2H-MoTe2 [P63/mmc], +2% uniaxial strain along [0001] by DD-r²SCANH => computed E_gap 1.25 eV [expt.: unstrained MoTe2 (2H hexagonal, P63/mmc): band gap = 0.83 eV]
monoclinic PbMg4Te2Se3 [Cm] by HSEsol+SOC => computed min. direct gap 2.376 eV, directionally averaged hole effective mass (harmonic mean) 1.026 mₑ